orthorhombic BTO, (001) biaxial strain, ε = +1.2% by GW (G₀W₀@PBE) => computed minimum direct energy gap 4.180 eV; vs lab value: unstrained BaTiO3 (tetragonal, P4mm): smallest direct gap = 3.13 eV (single crystal, 298 K, from k^2 extrapolation, optical absorption edge)
w-boron nitride, (11-20) biaxial strain, ε = -1% by GW (G₀W₀@LDA) => computed minimum direct energy gap 10.43 eV; vs lab value: BN (hexagonal (layered), P63/mmc): smallest direct gap = 6.42 eV (film, 300 K, photocurrent excitation spectroscopy)
Rb2CuSbCl6 [P-3m1], at 6 GPa by HSE06+D3(BJ) => computed minimum direct energy gap 3.230 eV
beta-Sn3N4 [P63/m] by LAK => computed minimum direct energy gap 0.578 eV; vs lab value: Sn3N4 (Fd-3m): band gap = 1.6 eV (powder, soft X-ray absorption and emission spectroscopy)
HfGeSi2O8 [I-4m2] by PBE0@PBE => computed minimum direct energy gap 3.621 eV
monoclinic GeSi7 [#12], (010) biaxial strain, ε = +0.75% by DFT-LDA => computed minimum direct energy gap 0.587 eV
orthorhombic Ga2B3P5 [#44], +2.4% uniaxial deformation along [001], cell otherwise fixed by HSE06@PBE => computed minimum direct energy gap 1.582 eV
tetragonal calcium selenogallate [#82] by PW91 => computed minimum direct energy gap 2.272 eV
monoclinic YLuTa2O8 [#5], (001) biaxial strain, ε = -2.4% by HSE06@PBE => computed minimum direct energy gap 6.008 eV
La8N4S3Se3 [Pm], -2.25% biaxial strain in the (001) plane, other dimensions held by HSE06@PBE => computed minimum direct energy gap 2.368 eV
PbO, sheet, +3% uniaxial strain in its plane, at right angles to a shortest lattice vector by DFT (PBEsol) => computed minimum direct energy gap 2.677 eV
monoclinic ZrSi3O8 [#5] by HSE06 hybrid DFT => computed minimum direct energy gap 6.957 eV
FeSi-type osmium monosilicide, (111) biaxial strain, ε = +2% by GW (G₀W₀@PBE) => computed minimum direct energy gap 0.867 eV; vs lab value: unstrained OsSi (cubic FeSi type, P213): band gap = 0.34 eV (300 K)
tetragonal BaO2 [I4/mmm], +3% uniaxial strain along [110] by HSE06@PBE => computed minimum direct energy gap 3.833 eV
orthorhombic Sn2CSi5 [#35], pressurized to 3 GPa by PBE0 (remark: doubtful: the k-points may have missed a band edge, or a crossing of bands) => computed minimum direct energy gap 0.431 eV
In5GaSe6, 2D slab, +1.2% in-plane biaxial strain by DFT-LDA => computed minimum direct energy gap 1.532 eV
cuprite-structure silver(I) oxide by HSE06 hybrid DFT => computed minimum direct energy gap 1.283 eV; vs lab value: band gap = 1.4 eV
hexagonal Al4N3P [#187] by r2SCAN+rVV10 => computed minimum direct energy gap 1.870 eV
trigonal CdHgS2 [#156], (0001) biaxial strain, ε = -0.75% by PBE0@PBE => computed minimum direct energy gap 1.866 eV
Li2TaNbO6 [Fm-3m] by HSE06@PBE => computed minimum direct energy gap 3.783 eV
T-yttrium tantalate by GW (G₀W₀@PBE) => computed minimum direct energy gap 6.382 eV; vs lab value: YTaO4 (C2/c): band gap = 5.0 eV (transmittance)
InGaSSe [P-6m2], -3% uniaxial strain along [1-100], other dimensions held by HSE06@PBE => computed minimum direct energy gap 1.569 eV
orthorhombic WMoSTe3 [#44], -3% biaxial strain parallel to (010), zero out-of-plane strain by DFT (PBEsol) => computed minimum direct energy gap 0.596 eV
trigonal HfSi4C5 [#156] by optB88-vdW => computed minimum direct energy gap 1.100 eV
Li5Cl4Br [I4/mmm] by PBEsol0 => computed minimum direct energy gap 7.958 eV
zinc-blende ZnS, +2.4% biaxial strain parallel to (001), zero out-of-plane strain by HSE06@PBE => computed minimum direct energy gap 2.852 eV; vs lab value: unstrained ZnS (zinc blende, F-43m): band gap = 3.7 eV
CaMgNH [I41md], +0.75% biaxial strain in the (100) plane by r2SCAN0 => computed minimum direct energy gap 3.750 eV
tetragonal niobium(V) oxide [#139], pressurized to 2 GPa by DFT (PBEsol) => computed minimum direct energy gap 1.020 eV; vs lab value: Nb2O5 (orthorhombic, Pbam) at ambient pressure: band gap = 3.5 eV
elpasolite Rb2KScF6 [#225] by HSEsol => computed minimum direct energy gap 8.579 eV
orthorhombic Ba2Sr2MoRuO8 [#38] by HSE06 hybrid DFT => computed minimum direct energy gap 1.157 eV
Ti2Si3C5 [R3m], -0.8% uniaxial strain along [1-100] by r2SCAN meta-GGA => computed minimum direct energy gap 1.261 eV
zinc-blende cadmium telluride [#216], pressurized to 4 GPa by GLLB-SC => computed minimum direct energy gap 1.764 eV; vs lab value: CdTe (F-43m) at ambient pressure: band gap = 1.56 eV (bulk)